Computed values

At the WC level, monoclinic ordered Cd₀.₅Zn₀.₅Al₂O₄ [Cm] (shear strain of +3.38% between the [010] and [100] directions) shows a calculated direct band gap of 1.934 eV.
At the GLLB-SC level, defect chalcopyrite CdAl2Te4 [I-4] shows a calculated bandgap energy of 2.74 eV.
According to DFT-PBEsol, Pd2MnNiO4 [C2/m] (on the lattice of Pd2CoNiO4) has an electronic DOS in a window of about ±0.2 eV centered on the Fermi energy of 0.538 states/eV per atom, a near-EF spin polarization of -9.86 % and a largest single-site spin moment (m_max) of 2.661 Bohr magnetons.
According to DFT-PBE, Pb2ZrTiO6 [Amm2] has a crystal density of 7.446 g/cm³ and a mean nearest-neighbor separation of 2.033 Å.
At the DFT-PBEsol level, B20 RuGe [P213] (+1.5% biaxial strain in the (001) plane) shows an elastic strain energy of 4.374 meV atom⁻¹ and a direction-averaged in-plane stress σip (positive for tension) of 3.516 GPa.
According to DFT-r2SCAN, chalcopyrite copper indium diselenide [I4̄2d] (remark: without LO-TO splitting) has a maximum zone-center phonon frequency (no LO-TO splitting) of 211 cm^-1. Experiment gives it a highest zone-centre phonon of 212 cm⁻¹ (unpolarised far-infrared reflectivity).
According to DFT-PBE, KBa4P3O [I4/mcm] has a calculated direct band gap of 1.349 eV.
At the DFT-PBEsol level, tetragonal Ba₂ScTaO₆ [P4/mmm] (using the Ba₂AlTaO₆ cell parameters) shows a mean nearest-neighbor separation of 2.113 Å and an average distance from the Sc site to its 6 nearest neighbors of 2.022 Å.
At the DFT-PBE level, tetragonal sodium alanate [I4₁/a] ((001)-plane biaxial strain: -4.5%) shows a lowest Γ-point phonon frequency excluding acoustic modes (imaginary reported as negative) of 102.2 cm^-1, a mean electronic dielectric constant ε∞ of 3.320, a mean long-wavelength refractive index of 1.822 and an optical anisotropy Δn (ne − no) of 0.061.
According to rigid-ion Morse (force field), MgZnO2 [Pmn21] (+0.8% biaxial strain in the (001) plane) has an elastic strain energy of 0.642 meV atom⁻¹ and a direction-averaged in-plane stress σip (positive for tension) of 1.047 GPa.
According to PET-MAD-S 1.6 (machine-learned potential), a freestanding sheet of MoSnS₂Se₂ has a formation energy of -0.44 eV per atom.
According to DFT-PBEsol, cubic Lu₂IrNi [Fm3̄m] (using the Dy₂IrNi cell parameters) has an electronic DOS in a window of about ±0.2 eV centered on the Fermi energy of 0.506 states/eV per atom, an average band velocity magnitude at EF of 6.257 10⁵ m/s and a largest single-site spin moment (m_max) of 0.000 Bohr magnetons.
According to DFT-PBE, orthorhombic VHfSi₂ [Pmmm] (using the VTiSi₂ cell parameters) has an electronic DOS in a window of about ±0.2 eV centered on the Fermi energy of 0.644 states/eV per atom and an average band velocity magnitude at EF of 4.233 10⁵ m/s.
At the DFT (LDA) level, orthorhombic PtPb₄ [Ccce] shows a cell volume per atom of 26.0 Å³ per atom. As measured, PtPb4 (P4/nbm) has a volume of 26.55 Å³/atom (diffraction).
According to rev-vdW-DF2, K2Hg3Pb2S8 [C2] has a directional harmonic mean hole mass ⟨1/mh*⟩⁻¹ of 0.928 mₑ.
At the DFT-PBE level, monoclinic V₃Se₄ [C2/m] ((001)-plane biaxial strain: -1%) shows an electronic DOS in a window of about ±0.2 eV centered on the Fermi energy of 0.505 states/eV per atom, a near-EF spin polarization of 16.15 % and a largest single-site spin moment (m_max) of 2.174 Bohr magnetons.
According to DFT (LDA), monoclinic Cd₃Zn₃STe₅ [Cm] ((001)-plane biaxial strain: -1.5%) has a cell volume per atom of 28.2 Å³ per atom.
According to MACE-MPA-0 (machine-learned potential), orthorhombic Pb₂BiNbO₆ [Amm2] has a formation energy of -1.77 eV per atom.
According to DFT-PBEsol, monoclinic GeHf₂N₄ [Pm] (remark: doubtful) has a directional harmonic mean hole mass ⟨1/mh*⟩⁻¹ of 2.024 mₑ.
According to DFT-PBE, rhombohedral Sb₃As [R3̄m] has a unit-cell edge length a of 8.512 Å, a cell parameter along the c axis of 11.39 Å, a crystal density of 6.139 g/cm³, a mean nearest-neighbor separation of 2.765 Å, a minimum first-shell coordination distance d_min of As of 2.765 Å and a longest As–X distance (X = first-shell neighbor) of 2.765 Å.
According to GFN1-xTB (tight binding), a freestanding sheet of MoSSe (biaxial in-plane strain ε = -1%) has a lowest Γ-point phonon frequency excluding acoustic modes (imaginary reported as negative) of 104.2 cm^-1.
At the DFT-PBEsol level, hexagonal HfMoN₂ [P6̄m2] shows an electronic DOS in a window of about ±0.2 eV centered on the Fermi energy of 0.440 states/eV per atom and an average band velocity magnitude at EF of 4.650 10⁵ m/s.
At the PBEsol+D3(BJ) level, rhombohedral ordered In₀.₂Ga₀.₂Al₀.₆As [R3m] ((0001)-plane biaxial strain: +1.5%) shows a calculated bandgap energy of 0.27 eV.
According to DFT-PBEsol, orthorhombic Ag₆GaSn [Pmm2] ((001)-plane biaxial strain: +1.5%) has a longest Sn–X distance (X = first-shell neighbor) of 2.969 Å and an ε⊥ (normal to the (001) plane) of -1.625 %.